crystal, symmetry, system, functional, remark, volume [Å³/atom], experiment
La4Ni6Rh2SiGe7, I-42m, -, PBEsol, -, 17, -
triclinic C7H6FN3O4S2, P1, -, rVV10, doubtful: the cell isn't fully relaxed, 11, -
GaNbO4, P1, -, PBEsol, -, 13, GaNbO4 (C2): volume = 12.59 Å³/atom (diffraction)
triclinic C8H7BrO2, P-1, "(001) biaxial strain, ε = -2%", r2SCAN+D3(BJ), -, 10, "unstrained C8H7BrO2 (P-1): volume = 10.70 Å³/atom (173 K, diffraction)"
monoclinic InGa3N3Sb, Cm, -, HSE06, -, 16, -
monoclinic Ni3Au3Sn2 intermetallic, Pm, "(001) biaxial strain, ε = +0.8%", r2SCAN, -, 16, -
trigonal ordered Mg0.375Hg0.625S0.875Se0.125, P3m1, -, SG4, -, 25, -
rhombohedral ordered Ga0.625Al0.375As, R3m, "R3m site ordering, fraction of unlike pairs = 38%", PBEsol, -, 23, -
hexagonal zirconium sulfide (Zr2S), P6_3/mmc, under 7.5 GPa, HSE12s, -, 19, -
trigonal ordered Al4.5Ga1.5N, P-3m1, -, PBEsol, -, 16, -
ScInAl2N4, P3m1, -1% uniaxial strain along [0001], PBEsol, -, 13, -
CuCr2S4, I41/amd, -1% biaxial strain in the (001) plane, PBEsol, -, 16, unstrained CuCr2S4 (Fd-3m): volume = 16.91 Å³/atom (diffraction)
cubic LiRhNiGa intermetallic, F-43m, -, TM, -, 12, -
tetragonal hafnium molybdenum nitride (HfMoN2), P4/mmm, -, optB88-vdW, -, 11, -
hexagonal mercury oxide, -, -, rev-vdW-DF2, doubtful, 17, HgO (Imm2): volume = 16.13 Å³/atom (diffraction)
orthorhombic potassium barium iridium oxide (K2BaIrO5), Immm, "(001) biaxial strain, ε = +0.5%", MACE-MPA-0 (machine-learned potential), -, 17, -
rhombohedral Ga4Al3P6As, R3m, -, PET-OMat-S (machine-learned potential), -, 21, -
Ba5N4, Cmce, -, PBEsol, -, 22, -
tetragonal Zr5NiZn4 intermetallic, P4/mmm, "(001) biaxial strain, ε = -0.8%", PBEsol, -, 17, -
Mg3PN3, P63/mmc, at 6 GPa, PBEsol, -, 12, -
orthorhombic Ta4Mo3Ir intermetallic, Pmmm, "(001) biaxial strain, ε = +1.6%", OFR2, -, 17, -
triclinic ordered HgTe0.5S0.5, P1, under uniaxial strain of +2.4% in the [100] direction, PBEsol, -, 27, -
Sn4GeSi3, P3m1, at 1 GPa, PBEsol, -, 27, -
tetragonal BaCaCuZn4Ge3, P-4m2, "(001) biaxial strain, ε = +3%", PBEsol, -, 20, -